1. AlSiCN (space group P3m1), ε_biax = +2.4% in the (0001) plane, all other strains zero: HLE17 theoretical E_g (direct) 4.454 eV
2. TiHf2S6 (space group P-3m1), biaxial ε_∥ = +1%, (0001) plane: HSE06+D3 volume per atom 22 Å³ per atom
3. ordered Mg0.5Zn0.5O (space group P-6m2), uniaxially strained by +2.4% along [1-100]: DFT-PBEsol wavenumber of the lowest-lying optical phonon at the Brillouin zone centre (negative if imaginary) 195.4 cm⁻¹, mean phonon thermal conductivity κ_ph at a temperature of 300 K 25.32 W/(m K), lattice contribution to the thermal conductivity normal to the c axis at 300 K 21.81 W/(m K), lattice thermal conductivity κ_L along c at 300 K 32.35 W/(m K), Tr(κ_L)/3 at 300 K with zero isotopic mass variance 26.21 W/(m K)
4. MnN (space group P-62m): DFT-HSE06 density of electronic states g(E) within roughly 0.2 eV on either side of the Fermi level 0.253 states/eV per atom, spin polarization P close to the Fermi level 74.06 %, maximum spin magnetic moment on a single atom 4.085 μB [measured: MnN (theta-MnN, tetragonally distorted NaCl type, I4/mmm): ordered moment = 3.3 μB (for Mn, 300 K, neutron powder diffraction)]
5. K2NbRuO6 (space group Fm-3m): SevenNet-0 (machine-learned potential) compression modulus 170 GPa
6. PdNi5Ti2 (space group C222): DFT-r2SCAN E_f -0.4 eV per atom
7. YScSi (space group I4/mmm): DFT-HSE06 density of electronic states g(E) within roughly 0.2 eV on either side of the Fermi level 0.803 states/eV per atom
8. Co6In2CN (space group Fm-3m): DFT-PBEsol volume per atom 11 Å³ per atom